{"compound": "chalcopyrite ZnSiP₂(110) surface", "space_group": "I4̄2d", "system": "d_slab = 5.7 Å", "method": "HSE06@PBE", "ionization energy [eV]": 5.95}
{"compound": "rutile TiO₂(100) surface", "system": "d_slab = 4.6 Å", "method": "HSEsol", "ionization energy [eV]": 9.17, "experiment": "TiO2 (P42/mnm): ionisation energy 8.2 eV ((110) face)"}
{"compound": "AlN", "space_group": "F-43m", "system": "(110) surface, 6.2 Å film", "method": "PBEsol", "ionization energy [eV]": 5.80, "experiment": "AlN (P63mc): ionisation energy 9.5 eV (air-exposed epitaxial film, unchanged after sputter and anneal, synchrotron ARUPS)"}
{"compound": "WZ GaAs(101̄0) surface", "system": "d_slab = 3.4 Å", "method": "PBEsol", "ionization energy [eV]": 5.22, "experiment": "GaAs (phase not stated): ionisation energy 5.47 eV (photothreshold)"}